At the RPBE level, rock-salt CsF (space group Fm-3m) shows an elastic constant C33 of 25.1 GPa, an elastic constant C44 of 7.9 GPa and an elastic constant C66 of 7.9 GPa. Experimentally, it has a C44 of 7.03 GPa (NaCl structure).

At the r²SCAN+rVV10 level, hexagonal Pt$_{2}$B (space group P6$_{3}$/mmc) shows a lattice constant a of 2.915 Å and a lattice constant c of 10.312 Å.

At the SCAN level, Cd4P2I3 (space group Pbca) shows a volume of 29 Å³/atom. When Cd4P2I3 (Pbca) is measured, the volume is 28.83 Å³/atom (diffraction).

At the vdW-DF-cx level, FeB-type HfSi (space group Pnma) shows a volume of 17 Å³/atom. Experimentally, it has a volume of 16.97 Å³/atom (diffraction).

According to PBE0, orthorhombic Cs$_{2}$MgGe$_{3}$Se$_{8}$ (space group P2$_{1}$2$_{1}$2$_{1}$) (geometry optimized at the r²SCAN+rVV10 level) has a computed least direct gap of 3.17 eV. Experiment gives it a band gap of 2.04 eV (orthorhombic).

According to PBE, monoclinic PbCu$_{2}$O$_{2}$ (space group C2/c) has an energy of formation of -0.7 eV/atom.

At the PBEsol level, mixed-valence perovskite CsAuI$_{3}$ shows a lattice constant a of 8.144 Å and a lattice constant c of 11.928 Å. Experimentally, it has a = 8.285, c = 12.085 Å (tetragonal distorted perovskite, single crystal, 298 K, single-crystal X-ray diffraction).

At the r²SCAN+D3 level, orthorhombic CsYHgSe$_{3}$ (space group Cmcm) shows a volume of 31 Å³/atom. In the lab, CsYHgSe3 (Cmcm) shows a volume of 30.65 Å³/atom (153 K, diffraction).

At the HSE06 level, orthorhombic CsDyCdSe$_{3}$ (space group Cmcm) shows an energy of formation of -1.5 eV/atom.

At the PBE+D3 level, antifluorite magnesium silicide shows a bulk modulus of 59 GPa. In the lab, it shows a bulk modulus of 55 GPa (Voigt average from measured stiffnesses).

According to PBE0, zinc-blende BeSe (space group F-43m) has a volume of 17 Å³/atom.

According to LAK, RbOs$_{2}$O$_{6}$ β-pyrochlore has a longitudinal speed of sound of 5.83 km/s, a transverse speed of sound of 3.41 km/s and a Debye temperature of 459 K. Measurements on it find a Debye temperature of 230 K (beta-pyrochlore, powder, 1 K, calorimetric, specific heat).